formula, symmetry, case, method, remark, result, experiment
Y2Se3, -, "sheet, on the lattice of Bi2Se3", MS2, -, electron affinity χ 4.5 eV, -
Cu₂WS₂Se₂, -, "sheet, under an in-plane biaxial strain of -0.8%", PW91, -, hole effective mass (harmonic mean over directions) 0.509 m_0, -
Ti₂P, P-62m, -, DFT-PBE, -, density of states within about 0.2 eV of the Fermi energy 0.879 states/eV per atom, -
Ti2S3Se, -, sheet, PET-MAD-S 1.6 (machine-learned potential), -, heat of formation -1.5 eV per atom, -
Nb₃Sb, Pm-3n, "(001) biaxial strain, ε = -0.8%", DFT-PBEsol, -, mean atomic volume 18 Å³/atom, unstrained Nb3Sb (Pm-3n): volume = 18.24 Å³/atom (diffraction)
Pb₂SeTe, P4mm, uniaxially strained by +1% along [001], GFN1-xTB (tight binding), without LO-TO splitting, highest-frequency Γ mode without LO–TO splitting 154 cm-1, -
Ba₂ZrRuO₆, Fm-3m, -, DFT-PBEsol, -, softest optical mode frequency at q = 0 (negative if unstable) 114.0 cm-1, -
FeCoNi₂, Fm-3m, -, MACE-MPA-0 (machine-learned potential), -, elastic stiffness c11 149.3 GPa; elastic stiffness c12 200.6 GPa; elastic stiffness c44 141.7 GPa, -
In₄Ga₂P₃As₃, Cm, -, PBEsol+D3(BJ), doubtful: it includes the strain energy of another functional's geometry, heat of formation -0.2 eV per atom, -
SrNbO₃, Cmcm, -, MACE-MPA-0 (machine-learned potential), -, total energy with respect to the Pm-3m structure 119.7 meV per atom, -
β-nickel monoaluminide, -, -, DFT-PBEsol, without LO-TO splitting, highest-frequency Γ mode without LO–TO splitting 304 cm-1, -
octalithium silicate, P6₃cm, -, DFT (LDA), -, heat of formation -2.4 eV per atom, -